Computed values

## marcasite-type ruthenium dinitride, +4.5% strain along [001], no Poisson relaxation
hybrid DFT (HSE06) results
calculated bandgap: 0.0 eV

## CuAgBa2 (R3m), ε_biax = -3% in the (11-20) plane
DFT (r2SCAN) results
calculated bandgap: 0.0 eV

## MoP2 (Cmc21), +4.5% shear strain between [001] and [010]
r²SCAN+D3(BJ)-ATM results
calculated bandgap: 0.0 eV
experimental value: unstrained MoP2 (orthorhombic Cmc21): band gap 0 eV (metallic, no gap)

## AuTaHf (P4/nmm)
hybrid DFT (HSE06) results
calculated bandgap: 0.0 eV